GGA-PBE gives HoFeO3 (Pnma, no. 62) (remark: of the electrons alone, at long wavelengths) a real part of the refractive index of 3.43 and a birefringence of 0.224. In experiments on HoFeO3 (Pnma), the size of the birefringence is 0.042 (orthorhombic perovskite, at 633 nm).

HSE06+D3 gives D03 Fe3Ga a local spin moment on Fe of 3.17 μB. Experimentally, it has an ordered moment of 2.5 μB (for Fe).

revPBE+D3 predicts that BaSm2Ti4O12 (Pm) (remark: of the electrons alone, at long wavelengths) has a real part of the refractive index of 2.45 and a birefringence of 0.0793.

SCAN gives A15 V3Sn a V/N of 14.9 Å³/atom. When it is measured, the volume is 15.23 Å³/atom (diffraction).

rev-vdW-DF2 predicts that pyrochlore Nd2Zr2O7 has a P-wave velocity of 6.75 km/s, a transverse speed of sound of 3.78 km/s and a θ_D of 520 K. Experiment gives Nd2Zr2O7 (Fd-3m) a Debye temperature of 514 K (pyrochlore, powder, calorimetric, heat capacity).

PBE+D3 predicts that SrHI3O9 (P21/c, no. 14) has a formation enthalpy of -0.92 eV per atom.

HSE06+D3 gives skutterudite RhAs3 a bulk modulus B of 149 GPa. Experiment gives RhAs3 (Im-3) a bulk modulus of 130 GPa (skutterudite).

PBE0 gives double perovskite Sr2YbNbO6 a high-frequency relative permittivity of 4.03.

revPBE+D3 predicts that SmPO4 (P21/c) has a high-frequency relative permittivity of 3.50.

HSE06+D3 gives Sr(NO3)2 (Pa-3, no. 205) a unit-cell parameter a of 7.743 Å. As measured, it has a = 7.83 Å (G2_1 type, cubic).

GGA-PBE gives hcp Mg (P63/mmc) a C33 of 64.6 GPa, a C44 of 17.8 GPa and a C66 of 16.7 GPa. When Mg (P63/mmc) is measured, the C33 is 59.4 GPa (hexagonal, single crystal), the C44 is 16.3 GPa (hexagonal, single crystal, 298 K, adiabatic) and the C66 is 17 GPa (single crystal).

vdW-DF2 predicts that zircon-type LuPO4 has a formation enthalpy of -3.13 eV per atom. In experiments on it, the formation enthalpy is -1956 kJ/mol (powder, 298.15 K, oxide-melt solution calorimetry).